DFT results

PBE+U run on LiMnNbO4 (P4_322) finished: mean atomic volume = 12.1 Å³ per atom
EDIP (force field) run on 3C-silicon carbide (F-43m), +1.2% [001] uniaxial strain finished: mean atomic volume = 10.4 Å³ per atom [measured: unstrained SiC (F-43m): volume 10.35 Å³/atom (diffraction)]
PET-OMAD-S (machine-learned potential) run on As2BiGa2In (P3m1) finished: mean atomic volume = 27.4 Å³ per atom
PET-OMat-S (machine-learned potential) run on ordered In1.5Ga0.5O3 (R3), under biaxial strain of -3% in the (0001) plane finished: mean atomic volume = 12.0 Å³ per atom
MACE-MPA-0 (machine-learned potential) run on GeO4Ti (Pmn2_1) finished: mean atomic volume = 10.2 Å³ per atom
MACE-MPA-0 (machine-learned potential) run on LaYRu4As4 (C2/m) finished: mean atomic volume = 18.3 Å³ per atom
GGA-PBEsol run on FeNbO6Sn2 (P4/mmm) finished: mean atomic volume = 12.0 Å³ per atom
GGA-PBEsol run on GeO4W (I-4m2) finished: mean atomic volume = 13.9 Å³ per atom
PET-OMAD-S (machine-learned potential) run on defect pyrochlore CsO6W2 finished: mean atomic volume = 15.4 Å³ per atom
PET-MAD-S 1.6 (machine-learned potential) run on ordered Zr0.5Ti0.5O2 (Cmmm), under biaxial strain of +3.6% in the (001) plane finished: mean atomic volume = 12.2 Å³ per atom
MEAM (force field) run on Co7Fe8Ni (P4/mmm) finished: mean atomic volume = 11.7 Å³ per atom
GGA-PBEsol run on Ni2PdPt (C2/m) finished: mean atomic volume = 12.9 Å³ per atom
GGA-PBEsol run on LaRhSi3 (I4mm) finished: mean atomic volume = 17.7 Å³ per atom
DFT-LDA run on YCd3 (Fm-3m), at 3 GPa finished: mean atomic volume = 20.2 Å³ per atom [measured: YCd3 (Fm-3m) at ambient pressure: volume 25.45 Å³/atom (diffraction)]
GGA-PBE run on Ge3Si3N8 (R3), -3.6% biaxial strain in the (0001) plane finished: mean atomic volume = 10.1 Å³ per atom
SevenNet-l3i5 (machine-learned potential) run on ordered Ta1.5Nb0.5O5 (Pm), under biaxial strain of -1.2% in the (010) plane finished: mean atomic volume = 13.9 Å³ per atom